DFT results

According to r²SCAN+rVV10, Pt5Se4 (P21/c) has an energy of cohesion of 4.96 eV atom⁻¹.
According to hybrid DFT (HSE06), rock-salt TmAs (Fm-3m) (remark: 4f levels left out) has a theoretical band gap E$_{g}$ of 0.0 eV.
Experiment gives RbTiO5P (Pna21) an optical gap of 3.22 eV (along c, polarized transmission). At the PBE0 level, RTP (RbTiO$_{5}$P) shows a theoretical band gap E$_{g}$ of 5.7 eV.
According to RPBE, BaLiB$_{9}$O$_{15}$ (R-3c, no. 167) has a formation energy from the elements of -2.4 eV atom⁻¹.
At the revPBE+D3 level, the cesium manganese bromide CsMnBr$_{3}$ (P6$_{3}$/mmc, no. 194) (remark: D3 may have made this false) shows a formation energy from the elements of -1.3 eV atom⁻¹.
At the B3LYP level, Ta$_{2}$K$_{3}$AsSe$_{11}$ (Cc, no. 9) (on the r2SCAN+rVV10 structure) shows a theoretical smallest direct gap of 2.42 eV.
Measurements on TiO2 (I41/amd) find a volume of 11.36 Å³/atom (diffraction). According to LAK, anatase (TiO$_{2}$) has a volume of 12 Å3/atom.
According to AM05, dwornikite (NiSO$_{4}$·H$_{2}$O) has an isotropic shear modulus of 35.7 GPa, an E$_{iso}$ of 90.7 GPa, an isotropic Poisson's ratio of 0.270, an elastic stiffness c11 of 165 GPa, an elastic stiffness c12 of 66.6 GPa and an elastic stiffness c13 of 38.6 GPa.
According to r²SCAN+D3, VNaSi$_{2}$O$_{6}$ (C2/c, no. 15) has an isotropic shear modulus of 75.8 GPa, an E$_{iso}$ of 190 GPa, an isotropic Poisson's ratio of 0.250, an elastic stiffness c11 of 237 GPa, an elastic stiffness c12 of 94.3 GPa and an elastic stiffness c13 of 56.7 GPa.
At the BLYP level, D022 TiAl3 (I4/mmm) shows a volume of 16 Å3/atom.
At the AM05 level, KB6 (Pm-3m) shows a formation energy from the elements of 0.0 eV atom⁻¹.
In experiments on ZnO (P63mc), the band gap is 3.2 eV (bulk). At the GLLB-SC level, the zinc oxide ZnO (on the r2SCAN structure) shows a theoretical smallest direct gap of 2.33 eV.